At the LDA level, trigonal BaSbAsO<sub>6</sub> (space group No. 149) (remark: doubtful) shows a directionally averaged hole effective mass (harmonic mean) of 2.809 m_0.
According to PBEsol, rhombohedral Ga<sub>6</sub>InP<sub>3</sub>As<sub>4</sub> (space group No. 160) has an average volume per atom of 22.3 Å³ per atom.
At the MACE-MPA-0 (machine-learned potential) level, Pd6AuAl2 (space group Fmmm) shows an enthalpy of formation of -0.55 eV atom⁻¹.
According to HSE06+D3(BJ), rhombohedral Sb<sub>2</sub>As<sub>2</sub>Se<sub>3</sub>Te<sub>3</sub> (space group No. 160) (remark: doubtful) has a calculated band-gap energy of 0.38 eV.
According to PET-OMat-S (machine-learned potential), monoclinic VCsAs<sub>2</sub>O<sub>7</sub> (space group No. 5) ((010) biaxial strain, ε = +1.5%) has an average volume per atom of 20.3 Å³ per atom.
At the AM05 level, orthorhombic Nb<sub>2</sub>NaKSe<sub>6</sub> (space group No. 25) (remark: doubtful: it includes the strain energy of another functional's geometry) shows an enthalpy of formation of -0.70 eV atom⁻¹.
As measured, CrLiTe2 (P-3m1) has an ordered moment of 2.36 μB (for Cr, 4 K, neutron powder diffraction). According to LDA+U, trigonal CrLiTe<sub>2</sub> (space group No. 164) (moments aligned in the same direction) has a highest spin moment of any atom of 3.474 μ_B.
At the rev-vdW-DF2 level, monoclinic TiTeSe<sub>2</sub> (space group No. 6) (+3.6% strain applied along the [100] axis) shows a σ (uniaxial, tension positive) of 3.136 GPa.
According to r2SCAN, tetragonal Tl<sub>2</sub>K<sub>3</sub>Br<sub>5</sub> (space group No. 139) has a volumetric mass density of 4.200 g cm⁻³, a mean nearest-neighbor separation of 3.311 angstrom, an a-axis lattice constant of 4.696 angstrom, a cell parameter along the c axis of 33.19 angstrom and an average nearest-neighbor distance at the 6-coordinate Tl site of 3.325 angstrom.
At the PBEsol level, cubic Ag<sub>15</sub>P<sub>4</sub>S<sub>16</sub>Cl<sub>3</sub> (space group No. 220) ((110) biaxial strain, ε = +3%) (remark: without LO-TO splitting) shows a highest optical phonon frequency at Γ of 527 cm^-1.
At the MEAM (force field) level, cubic FeCr<sub>3</sub> (space group No. 223) shows a G<sub>VRH</sub> of 92.86 GPa, an aggregate Young's modulus Y (VRH) of 239.2 GPa, an elastic constant C<sub>11</sub> of 376.4 GPa, an elastic constant C<sub>12</sub> of 94.30 GPa, an elastic constant C<sub>44</sub> of 69.76 GPa and a Poisson's ratio ν<sub>H</sub> in the Hill approximation of 0.288.
Experiment gives NbC (Fm-3m) a bulk modulus of 296 GPa. At the PBEsol level, cubic NbC (space group No. 216) shows a bulk modulus K of 219 GPa.
According to PBEsol, tetragonal Ni<sub>8</sub>Nb (space group No. 139) ((100) biaxial strain, ε = +0.75%) has a net spin moment of 0.08 μ_B/atom.
When unstrained SiC (4H, P63mc) is measured, the band gap is 3.26 eV (below 5 K). According to GW (G0W0 from r2SCAN), 4H-SiC (shear strain of +3% between the [1-100] and [11-20] directions) has a calculated band-gap energy of 3.06 eV.
At the r2SCAN level, K4Au4SnSi (space group C2) shows a volumetric mass density of 6.457 g cm⁻³, a mean nearest-neighbor separation of 2.842 angstrom, an a-axis lattice constant of 10.67 angstrom, a b-axis length of 6.759 angstrom, a cell parameter along the c axis of 7.897 angstrom and a conventional unit-cell parameter β of 99.98 degrees.
According to GFN1-xTB (tight binding), monoclinic Pb<sub>6</sub>STe<sub>5</sub> (space group No. 12) ((010)-plane biaxial strain: +2%, cell clamped out of plane) has a strain energy E<sub>s</sub> of 15.11 meV/atom and an average in-plane stress (σ<sub>xx</sub> + σ<sub>yy</sub>)/2 (tensile > 0) of 4.051 GPa.
At the rev-vdW-DF2 level, monoclinic Se<sub>3</sub>S (space group No. 5) (C2 site ordering, fraction of unlike pairs = 50%) shows an average volume per atom of 27.4 Å³ per atom.
In the lab, unstrained NbS2 (phase not stated) shows a band gap of 0 eV (a metal, no gap). According to HSE06+D3(BJ), rhombohedral NbS<sub>2</sub> (space group No. 166) (+4.5% uniaxial deformation along [1-100], cell otherwise fixed) has a calculated band-gap energy of 0.00 eV.
According to PBEsol, monoclinic Cu<sub>2</sub>SiTe<sub>3</sub> (space group No. 8) (chemically ordered, Imm2) has a calculated band-gap energy of 0.00 eV.
According to optB86b-vdW, C6H15N3O7 (space group P21) (at 0.5 GPa) has a calculated smallest valence-to-conduction band gap at the same k-point of 3.583 eV.
According to TM, Mn5Ni6Al (space group Immm) (remark: doubtful: it includes the strain energy of another functional's geometry) has an enthalpy of formation of -0.18 eV atom⁻¹.
At the PBEsol level, trigonal Al<sub>2</sub>GaAs<sub>3</sub> (space group No. 156) shows a bulk modulus K of 72 GPa.
According to DSH, trigonal WMnPbO<sub>6</sub> (space group No. 149) has a highest spin moment of any atom of 3.301 μ_B.
At the LAK level, monoclinic C<sub>18</sub>H<sub>8</sub>N<sub>4</sub>O<sub>2</sub> (space group No. 14) (external pressure of 2 GPa) shows a calculated band-gap energy of 1.45 eV.